DFT results

Compound & Symmetry & System & Method & Remark & Result & measured \\
\hline
CaNi2AgZn2 & P-3m1 & - & HSE06 & - & E_form -0.10 eV/atom & - \\
Sc₅AuS₈ & F4̄3m & - & PBEsol & - & average volume per atom 21.2 Å³/atom & - \\
AgAuBr₂Cl₂ & P1̄ & biaxial ε∥ = -3%, (001) plane & r2SCAN+D3(BJ) & - & a 3.990 Å; lattice parameter b 6.494 Å; cell parameter along the c axis 12.40 Å; mass density 5.857 g/cm³; average nearest-neighbor distance 2.425 Å; minimum distance from Au to its nearest neighbors 2.313 Å & - \\
Cu3Au-type PdCu₃ & - & at 3 gigapascals & HSE06 & - & density of states N(E) averaged over approximately EF ± 0.2 eV 0.280 states/eV per atom; average band velocity magnitude at EF 9.214 10⁵ m/s & - \\
TiNbSi & I4mm & - & r2SCAN & - & E_form -0.46 eV/atom & - \\
PdPt₂Cu & P4/mmm & - & vdW-DF-cx & doubtful & density of states N(E) averaged over approximately EF ± 0.4 eV 0.954 states/eV per atom & - \\
NaIO3 & R3m & - & LDA & - & E_form -1.16 eV/atom & NaIO3 (Pnma): formation enthalpy -481.8 kJ/mol (298.15 K, National Bureau of Standards evaluation of thermochemical measurements) \\
Cd₂HgSeTe₂ & Cm & - & MN15-L & - & electron effective mass 0.05 mₑ & - \\
NBrCl & P1̄ & biaxial ε∥ = +2.4%, (100) plane & HSE06+D3 & - & maximum first-shell Cl–neighbour separation r_max 2.372 Å & - \\
KBr₂Cl & R3̄m & - & PBEsol & doubtful & harmonic average of the effective mass of holes over crystal directions 1.940 mₑ & - \\
In₃GaAsP₃ & Pm & - & HSE06 & - & maximum zone-centre phonon frequency ω_max of the modelled cell 351.1 cm^-1; energy of mixing ΔE_mix (reference states: In₃GaP₄ and In₃GaAs₄, both in space group Pmm2) 4.282 meV per atom & - \\
Ba₄O₃F₂ & C2/m & - & r2SCAN & - & calculated direct gap Eg,dir 3.524 eV & - \\
Sr₂SiGeN₄ & I4̄ & - & r2SCAN & - & harmonic average of the effective mass of holes over crystal directions 1.302 mₑ; maximum zone-centre phonon frequency ω_max of the modelled cell 860.6 cm^-1; energy of mixing ΔE_mix (reference states: SrGeN₂ and SrSiN₂, both in space group I4̄2d) 4.983 meV per atom & - \\
SrLaAgAl & F4̄3m & cell parameters taken from SrLaAgSn & r2SCAN-L & - & density of states N(E) averaged over approximately EF ± 0.2 eV 0.788 states/eV per atom; average band velocity magnitude at EF 3.713 10⁵ m/s & - \\
Na₂PdO₂ & Cmc2₁ & - & PBEsol & doubtful & electron effective mass 1.33 mₑ & - \\
Rb₃I₂ClF₆ & C2/m & - & PBEsol & - & maximum zone-centre phonon frequency ω_max of the modelled cell 448.3 cm^-1; energy of mixing ΔE_mix (reference states: RbClF₂ and RbIF₂, both in space group R3̄m) 3.374 meV per atom & - \\
TaSiP & P4/nmm & - & PBEsol & - & K0 190 GPa & - \\
Mg₂BN₂Br & C2/c & at 2 gigapascals & PBEsol & - & average volume per atom 14.9 Å³/atom & - \\
CaPdAg₄ & F4̄3m & biaxial ε∥ = +1%, (111) plane & SevenNet-l3i5 (machine-learned potential) & without LO-TO splitting & top zone-centre optical mode 231 cm^-1 & - \\
Cs₂KTl₃I₆ & Cm & - & MACE-MPA-0 (machine-learned potential) & - & modulus of rigidity (Hill average) 4.58 GPa; VRH-averaged elastic modulus E 11.90 GPa; maximum zone-centre phonon frequency ω_max of the modelled cell 76.88 cm^-1; energy of mixing ΔE_mix (reference states: KTlI₂ and CsTlI₂, both in space group R3m) 3.489 meV per atom; ν_VRH 0.298; longitudinal wave velocity of the polycrystalline aggregate 1.862 km s⁻¹ & - \\
LaLuS₃ & Pnma & - & r2SCAN+D3(BJ)-ATM & - & average volume per atom 24.1 Å³/atom & - \\
TiAgAl3 & P3m1 & on the lattice of TiCuAl3 & optB88-vdW & - & calculated band gap 0.00 eV & - \\
BaSr₃AsBiO & I4mm & - & HISS & - & harmonic average of the effective mass of holes over crystal directions 0.322 mₑ; modulus of rigidity (Hill average) 28.95 GPa; VRH-averaged elastic modulus E 70.50 GPa; C11 91.12 GPa; C12 26.84 GPa; C13 21.17 GPa & - \\
NaAlSe2 & R-3m & - & PBEsol & - & harmonic average of the effective mass of holes over crystal directions 0.530 mₑ; modulus of rigidity (Hill average) 33.42 GPa; VRH-averaged elastic modulus E 82.44 GPa; C11 115.2 GPa; C12 33.22 GPa & - \\
Bi2Te3-type diindium tritelluride & R3̄m & uniaxially strained by -1.2% along [0001] & rVV10 & without LO-TO splitting & top zone-centre optical mode 132 cm^-1 & - \\
Ti2Rh2CoNi3 & Fmmm & - & r2SCAN & - & net spin moment 0.29 μB/atom & - \\
zinc-blende cobalt mononitride & - & - & MN12-L & - & density of states N(E) averaged over approximately EF ± 0.2 eV 0.771 states/eV per atom; average band velocity magnitude at EF 4.553 10⁵ m/s & - \\
Cd₃HgS₂Se₂ & P3m1 & - & Stillinger-Weber (force field) & - & modulus of rigidity (Hill average) 31.69 GPa; VRH-averaged elastic modulus E 80.15 GPa; C11 101.5 GPa; C12 36.05 GPa; C13 32.53 GPa; C33 105.9 GPa & - \\
Ba₃SrAsBiO & Imm2 & - & HISS & - & K0 39 GPa & - \\
LaCo & R3̄m & - & optB88-vdW & without LO-TO splitting & top zone-centre optical mode 239 cm^-1 & - \\
CdGa₂Se₂Te₂ & C2 & - & PBEsol & - & average distance from the Cd site to its 4 nearest neighbors 2.730 Å & - \\
Zr₂WAu & Fm3̄m & - & PBEsol & - & E_form -0.18 eV/atom & - \\